Computed values

[PBE] GeSi4C4Sn in R3m, no. 160, +1.6% (0001) biaxial strain (remark: doubtful): strain-induced change in total energy = 6.717 meV per atom
[LDA] HfSSe in P2/m, no. 10, -1.5% (100) biaxial strain: strain-induced change in total energy = 5.973 meV per atom, ⟨σ∥⟩ (tension positive) = -2.581 GPa
[PBEsol] Ta3V3B8 in Cm, no. 8: mean atomic volume = 9 Å³ per atom
[PBEsol] K2VNbO6 in Fm-3m, no. 225: minimum optical phonon frequency ω_min at the Γ point (imaginary modes negative) = -353.6 cm-1, birefringence n∥ − n⊥ relative to the optic axis = 0.000
[PET-OMat-S (machine-learned potential)] γ′-Fe4C: Voigt–Reuss–Hill shear modulus = 47.18 GPa, Hill-averaged Young's modulus = 131.2 GPa, C11 = 314.1 GPa, C12 = 143.6 GPa, C44 = 31.05 GPa
[LDA] ZnGaPS in R3m: theoretical direct gap Eg,dir = 1.718 eV
[PBE] 2H-silicon carbide, (0001) in-plane biaxial strain of +3%, no out-of-plane cell relaxation: static dielectric constant ε0 = 11 [measured: unstrained SiC (4H, P63mc): static permittivity 10]
[r2SCAN] 2H-silver cobalt oxide in P6_3/mmc, no. 194, +1.5% (0001) biaxial strain: strain-induced change in total energy = 5.413 meV per atom, ⟨σ∥⟩ (tension positive) = 5.163 GPa
[PBE] KO3Cl in Pnma, no. 62, strained +4.5% in shear between [001] and [100] (remark: doubtful): average electron effective mass = 4.42 m_0
[PBE] SnSiO4 in C2, no. 5, +1.5% (100) biaxial strain: average electron effective mass = 0.63 m_0
[optB88-vdW] cubic perovskite lead titanate: mean atomic volume = 12 Å³ per atom [measured: PbTiO3 (P4mm): volume 12.66 Å³/atom (90 K, diffraction)]
[RPBE] SiO2 (silica) in I4/mcm, no. 140: orientationally averaged effective hole mass (harmonic average) = 2.763 m_0
[PBEsol] Mg3Sb2P4 in P-43m, no. 215: mean density of states in a window of roughly ±0.2 eV centred on EF = 0.232 states/eV per atom
[PBE] W3Ag in Pm-3m, no. 221: a-axis lattice constant = 4.011 Å, density = 16.96 g/cc, mean distance to the closest neighbouring atom = 2.837 Å
[r2SCAN] Sc3InAl2N6 in C2, no. 5: mean atomic volume = 11 Å³ per atom
[LDA (VWN)] FeNiB in Fmmm, +1.5% uniaxial strain along [001]: magnetization M = 0.4 Bohr magnetons per atom
[PET-OMat-S (machine-learned potential)] InGa4PSb4 in R3m, no. 160: minimum optical phonon frequency ω_min at the Γ point (imaginary modes negative) = 29.20 cm-1
[PBE+D3] PbSnBi2 in R3m, no. 160: theoretical band gap = 0.0 eV
[PBE] MgZnSi2N4 in Pc, no. 7: mean atomic volume = 11 Å³ per atom
[rev-vdW-DF2] SnGeO2 in Cmc21: mean atomic volume = 17 Å³ per atom
[PBE] SnSrZr2O6 in Amm2 (remark: doubtful): orientationally averaged effective hole mass (harmonic average) = 2.886 m_0
[rev-vdW-DF2+U] Pr2CoTiO6 in Fm-3m, no. 225: magnetization M = 0.5 Bohr magnetons per atom
[vdW-DF-cx] IrRh in P4/mmm: minimum optical phonon frequency ω_min at the Γ point (imaginary modes negative) = 172.8 cm-1
[GFN1-xTB (tight binding)] Ga5P3As2 in R3m, no. 160 (remark: without LO-TO splitting): ω_max(Γ) = 336 cm-1